Computed values

| crystal | space group | case | experiment | method | remark | result |
|---|---|---|---|---|---|---|
| InGaAl2P4 | P-42m | +2.4% uniaxial strain along [001], other dimensions held | - | r²SCAN | - | mean nearest-neighbour distance 2.415 Å; minimum distance from In to its nearest neighbors 2.534 Å; longest In bond length in the first coordination shell 2.534 Å |
| Ge2N2O | Cmc21 | - | - | r²SCAN | without LO-TO splitting | top zone-centre optical mode 910 1/cm |
| YAl3O6 | R-3 | - | - | GGA-PBEsol | - | cell volume per atom 10.5 Å^3/atom |
| Al4RhCaSi2 | P4/mmm, No. 123 | - | - | HSE | - | formation energy per atom -0.60 eV/atom |
| SnSi6C | P3m1, No. 156 | at 5 GPa | - | r²SCAN | - | density of states within about 0.2 eV of the Fermi energy 0.158 states/eV per atom |
| CuMgP | F-43m, No. 216 | - | - | PBEsol+D3(BJ) | - | bulk modulus B 98 GPa |
| LiAuO2 | Cmcm | - | - | HSE | - | density 7.545 g/cm^3; mean nearest-neighbour distance 2.011 Å; length of lattice vector a 3.415 Å; b 10.60 Å; lattice parameter c 5.739 Å; avg. NN distance at the Li site (6 neighbors) 2.331 Å |
| TiN | P-62m, No. 189 | - | - | TASK | - | density of states within about 0.2 eV of the Fermi energy 0.789 states/eV per atom |
| MoCoSi | P-62m | on the lattice of TiCoSi | - | HISS | - | calculated bandgap energy 0.00 eV |
| KCsBr2 | Fm-3m, No. 225 | - | - | WC+SOC | - | CBM effective mass 0.32 m_0 |
| CsRbGeCl4 | I4mm | - | - | GGA-PBEsol | - | cell volume per atom 31.8 Å^3/atom |
| Nb2Mn | I4/mcm | - | - | HISS | - | magnetic moment 0.51 μB per atom |
| VNb5 | C2/m, No. 12 | - | - | HSE | without LO-TO splitting | top zone-centre optical mode 225 1/cm |
| TlLi3 | Fm-3m, No. 225 | at 3 GPa | - | GGA-PBEsol | without LO-TO splitting | top zone-centre optical mode 387 1/cm |
| Y3Sc2GaN6 | C2/m | - | - | MACE-MPA-0 (machine-learned potential) | - | wavenumber of the lowest-lying optical phonon at the Brillouin zone centre (negative if imaginary) -208.6 1/cm |
| Sc4As3Se | Cmmm | on the lattice of Sc4As3S | - | vdW-DF-C09 | - | density of states within about 0.2 eV of the Fermi energy 0.240 states/eV per atom |
| W2ZrO8 | P-3m1, No. 164 | - | W2ZrO8 (P213): volume 17.44 Å³/atom (diffraction) | PET-OMat-S+D3(BJ) (machine-learned potential) | - | cell volume per atom 17.2 Å^3/atom |
| O1-NiO2 | P-3m1, No. 164 | - | - | MACE-MPA-0+D3(BJ) (machine-learned potential) | doubtful: it relaxed to a cell whose proportions differ from the given one's by over 8%; without LO-TO splitting | top zone-centre optical mode 611 1/cm |
| Mg2Ba2P2O | I4/mmm, No. 139 | - | - | GAM | - | single-crystal elastic constant C13 14.54 GPa; single-crystal elastic constant C33 36.72 GPa; single-crystal elastic constant C44 22.11 GPa; ν_VRH 0.174; longitudinal sound velocity v_l (polycrystalline) 4.258 km/s; aggregate shear-wave velocity V_S 2.674 km/s |
| Ga2Se2Te | I4_1md, No. 109 | -3% biaxial strain in the (110) plane | - | r²SCAN | - | calculated lowest direct band-gap energy E_dir 2.001 eV |
| CN | Pnnm, No. 58 | -4.5% biaxial strain in the (010) plane | - | PET-OMat-S (machine-learned potential) | - | strain energy per atom 78.77 meV per atom; average in-plane stress (tensile positive) -46.79 GPa |
| Fe3PtB2 | Fmm2 | - | - | SevenNet-l3i5 (machine-learned potential) | without LO-TO splitting | top zone-centre optical mode 465 1/cm |
| TlRb2I3 | Immm, No. 71 | -1.5% biaxial strain in the (001) plane | - | GGA-PBEsol | - | strain energy per atom 1.511 meV per atom; average in-plane stress (tensile positive) -0.352 GPa |
| AgNiTi4 | P4/mmm, No. 123 | - | - | r2SCAN+rVV10 | - | density of states within about 0.2 eV of the Fermi energy 0.661 states/eV per atom |